Within PBEsol, TaNbMo4P6 (Cm, No. 8) (-3% biaxial strain parallel to (100)) is found to have a volume of 14.1 A^3/atom.
MoNbSe4 (P-6m2, No. 187) (+0.8% biaxial strain parallel to (0001)) was studied in PBE+D3(BJ), where its volume equals 20.7 A^3/atom.
Within GFN1-xTB (tight binding), GeSi4C4Sn (P3m1, No. 156) is found to have a volume of 13.4 A^3/atom.
Experiment gives Al (Fm-3m) at ambient pressure a volume of 16.41 Å³/atom (diffraction). Al (Fm-3m) (at 4 GPa) was studied in r²SCAN, where its volume equals 15.3 A^3/atom.
Within SevenNet-l3i5+D3(BJ) (machine-learned potential), CdZnO2 (R3m) is found to have a volume of 14.3 A^3/atom.
Ga2SeS (P-6m2, No. 187) (P-6m2 chemical order, 33% hetero-pairs) was studied in PET-OMat-S+D3(BJ) (machine-learned potential), where its volume equals 23.0 A^3/atom.
Within PBEsol, Heusler MnCo2Ga (Fm-3m, No. 225) is found to have a volume of 11.2 A^3/atom.
Ta3CN2 (R32, No. 155) was studied in MACE-MPA-0 (machine-learned potential), where its volume equals 11.2 A^3/atom.